Calculated properties

formula; symmetry; system; theory; remark; result; measured
GeSiO4; Cmmm; on the lattice of TiSiO4; DFT-PBEsol; -; calculated band gap 2.46 eV; -
Ta3VO10; P4mm; -; PET-OMat-S (machine-learned potential); without LO-TO splitting; highest-frequency Γ mode without LO–TO splitting 1037 cm-1; -
ZrTl; P4/nmm; on the lattice of ZrAg; LDA (VWN); -; "N(E) within ~0.2 eV of E_F 1.109 states/eV per atom; mean Fermi velocity ⟨v_F⟩ 3.028 10⁵ m/s"; -
Sn8S7Se; P2/m; -; DFT-r2SCAN; -; atomic volume 24.8 Å³ per atom; -
hexagonal ZnSe; -; -; DFT-PBEsol; -; atomic volume 22.4 Å³ per atom; volume 22.39 Å³/atom (diffraction)
InGa3Al2N6; P3m1; -; DFT-PBEsol; -; atomic volume 11.7 Å³ per atom; -
dolomite-type BaB2TiO6; R-3; -; DFT-r2SCAN; -; calculated band gap 2.88 eV; -
Pb3SeO6; Cmcm; -; r²SCAN+rVV10; doubtful; harmonic mean of the directional hole effective masses 4.148 m_e; -
Ca3Hf3Cd2C2; P-4m2; -; DFT-PBEsol; -; atomic volume 20.7 Å³ per atom; -
Ge3N4; I-43d; -; DFT-PBEsol; -; "volumetric mass density 5.766 g/cm³; mean distance to the closest neighbouring atom 1.848 Å; cell parameter a 6.808 Å; shortest interatomic distance involving Ge 1.848 Å"; Ge3N4 (rhombohedral, R-3): density 5.25 g/cm³ (pycnometry)
MgZn4O5; Imm2; -1.2% uniaxial strain along [010]; DFT-PBEsol; doubtful; harmonic mean of the directional hole effective masses 0.565 m_e; -
Ca2BiNbO6; I4/m; -; DFT-PBEsol; -; effective mass of electrons 0.62 m_e; -
SnSi5C6; Cm; -3.6% biaxial strain in the (001) plane, other dimensions held; optB86b-vdW; -; calculated band gap 1.80 eV; -
Zn2SnHfO6; R3; -; MACE-MPA-0 (machine-learned potential); -; "Voigt–Reuss–Hill shear modulus 78.87 GPa; isotropic Young's modulus in the Voigt–Reuss–Hill (VRH) scheme 197.2 GPa; elastic stiffness constant C11 277.3 GPa; elastic stiffness constant C12 107.6 GPa; elastic stiffness constant C13 70.54 GPa; elastic stiffness constant C33 174.1 GPa"; -
Si8C7Ge; Pm; -; DFT-r2SCAN; -; N(E) within ~0.4 eV of E_F 0.064 states/eV per atom; -
B4N3P; Cm; -1.5% biaxial strain in the (001) plane; HSE06@PBE; -; calculated minimum direct band gap 2.674 eV; -